1. ZrGeO4 (space group I-4m2): GGA-PBEsol V/N 12.4 Å^3/atom [measured: ZrGeO4 (I41/a): volume = 10.41 Å³/atom (diffraction)]